C2H6Ag2N12 (C2/c): calculated and measured properties

Volume: calculated: r²SCAN+rVV10 10.08 Å³/atom | experiment: 10.99 Å³/atom (233 K, diffraction)